When Ga4Sb3P (P-43m) (cell parameters taken from In4Sb3P) is calculated with PBEsol (remark: without LO-TO splitting), the highest optical phonon frequency at Γ is 219 cm^-1. When Au2MgSiS4 (Pmn2_1) is calculated with PBE (remark: without LO-TO splitting), the highest optical phonon frequency at Γ is 498 cm^-1. We ran PBEsol on CrZr2Hf (Pmmm) (-3% (010) biaxial strain, out-of-plane dimension fixed) and found that its mean distance to the closest neighbouring atom is 2.856 angstrom, its smallest first-neighbour distance of chromium is 2.856 angstrom and its largest Cr–ligand distance in the first coordination shell is 3.362 angstrom. When a two-dimensional crystal of SnGeO4 (uniaxial ε = -0.8% along the shortest lattice translation) is calculated with HSE06, the theoretical E_g (direct) is 4.920 eV. We ran PBEsol on WMoCo6 (P-6m2) (at 10 GPa) and found that its a-axis lattice constant is 4.987 angstrom, its c is 3.993 angstrom, its calculated density is 12.23 g/cm³, its mean distance to the closest neighbouring atom is 2.434 angstrom, its smallest first-neighbour distance of tungsten is 2.491 angstrom and its largest W–ligand distance in the first coordination shell is 2.494 angstrom. We ran optB88-vdW on C11b NbSi2 (I4/mmm) and found that its density of states N(E) averaged over approximately E_F ± 0.2 eV is 0.329 states/eV per atom and its ⟨v_F⟩ is 6.624 10⁵ m/s. When Zn3MgS2Se2 (P3m1) (uniaxial [0001] strain of -2.25%) is calculated with r²SCAN, the strain-induced change in total energy is 3.603 meV atom⁻¹ and the uniaxial stress σ (positive in tension) is -2.319 GPa. When wurtzite SnC (P6_3mc) is calculated with PBE, the a-axis lattice constant is 3.591 angstrom, the c is 5.880 angstrom, the calculated density is 6.611 g/cm³, the mean distance to the closest neighbouring atom is 2.199 angstrom, the smallest first-neighbour distance of carbon is 2.199 angstrom and the largest C–ligand distance in the first coordination shell is 2.209 angstrom. We ran LDA on Chevrel phase Mo6LuS8 and found that its a-axis lattice constant is 8.889 angstrom, its c is 11.13 angstrom, its calculated density is 6.585 g/cm³ and its mean distance to the closest neighbouring atom is 2.408 angstrom. In experiments on it, a = 9.08, c = 11.15 Å (rhombohedral, hexagonal axes). We ran PET-MAD-S 1.6+D3(BJ) (machine-learned potential) on Zn8S7Se (Pm) (uniaxial [010] strain of -1.5%) and found that its strain-induced change in total energy is 1.394 meV atom⁻¹ and its uniaxial stress σ (positive in tension) is -1.458 GPa. When Nb2VN3 (Immm) is calculated with WC, the theoretical E_g is 0.00 eV. We ran PBEsol on cubic perovskite TaKO3 (uniaxial [110] strain of +1.5%) and found that its lowest q = 0 optical phonon frequency ν_opt (minus sign if imaginary) is -37.42 cm^-1, its mean clamped-ion dielectric constant is 5.573 and its long-wavelength index of refraction (isotropic average) is 2.361. Experiment gives unstrained TaKO3 (Pm-3m) an electronic permittivity of 4.3 (single crystal, infrared reflectivity). Experiment gives unstrained TaKO3 (cubic perovskite, Pm-3m) a refractive index of 2.24 (at 633 nm, 298 K). We ran SevenNet-l3i5 (machine-learned potential) on ScCuS2 (P3m1) and found that its mean atomic volume is 18.3 Å³ per atom. Measurements on ScCuS2 (P3m1) find a volume of 18.40 Å³/atom (diffraction). We ran PBE on SnNb2Ba3O9 (Cmmm) and found that its calculated density is 6.701 g/cm³, its mean distance to the closest neighbouring atom is 2.236 angstrom, its a-axis lattice constant is 5.866 angstrom, its b-axis length is 17.58 angstrom, its c is 4.135 angstrom and its ⟨d_NN⟩ (Nb site, 6-fold coordination) is 2.065 angstrom. When Zn2CdMgO4 (P3m1) is calculated with PBEsol, the directionally averaged hole effective mass (harmonic mean) is 0.480 m_e, the Hill shear modulus is 29.22 GPa, the VRH-averaged elastic modulus E is 81.72 GPa, the elastic tensor component C11 is 178.4 GPa and the elastic tensor component C12 is 120.2 GPa. When Al2O2Te (I4/mmm) is calculated with MACE-MPA-0 (machine-learned potential) (remark: without LO-TO splitting), the highest optical phonon frequency at Γ is 613 cm^-1. When a sheet of WMoSe4 is calculated with PBEsol, the electron affinity (EA) is 3.71 eV. When pyrochlore Ta2Cd2O7 ((110) plane strained biaxially by +4.5%) is calculated with PBEsol, the strain-induced change in total energy is 46.11 meV atom⁻¹ and the average in-plane stress (tensile positive) is 12.49 GPa. We ran SevenNet-l3i5 (machine-learned potential) on SiGeP2O (P2_1) and found that its Hill shear modulus is 21.10 GPa, its VRH-averaged elastic modulus E is 48.95 GPa, its Poisson's ratio ν_H in the Hill approximation is 0.160, its longitudinal acoustic velocity (polycrystalline average) is 4.009 km/s, its aggregate shear-wave velocity V_S is 2.551 km/s and its Debye characteristic temperature from elastic data is 316.9 K. We ran PBE on GaHg2Fe (P4_2/mnm) and found that its magnetic moment is 0.00 μB per atom. We ran MACE-MPA-0 (machine-learned potential) on ZnMgO2 (Pmn2_1) (uniaxial [010] strain of -3%) and found that its strain-induced change in total energy is 4.203 meV atom⁻¹ and its uniaxial stress σ (positive in tension) is -3.549 GPa. We ran PET-OMat-S (machine-learned potential) on Al5Sb3As2 (I-4m2) and found that its elastic tensor component C44 is 40.76 GPa, its Poisson's ratio ν_H in the Hill approximation is 0.258, its hardness (Vickers, empirical estimate) is 4.788 GPa, its longitudinal acoustic velocity (polycrystalline average) is 4.972 km/s, its aggregate shear-wave velocity V_S is 2.838 km/s and its Debye characteristic temperature from elastic data is 311.4 K. We ran GW (G0W0@PBE) on Al4TeSeS2 (P3m1) (cell parameters taken from Ga4TeSeS2) and found that its theoretical E_g is 1.40 eV. We ran PBE+D4 on antifluorite Li2Te and found that its directionally averaged hole effective mass (harmonic mean) is 0.456 m_e, its Hill shear modulus is 19.55 GPa, its VRH-averaged elastic modulus E is 47.63 GPa, its elastic tensor component C11 is 49.29 GPa and its elastic tensor component C12 is 17.57 GPa.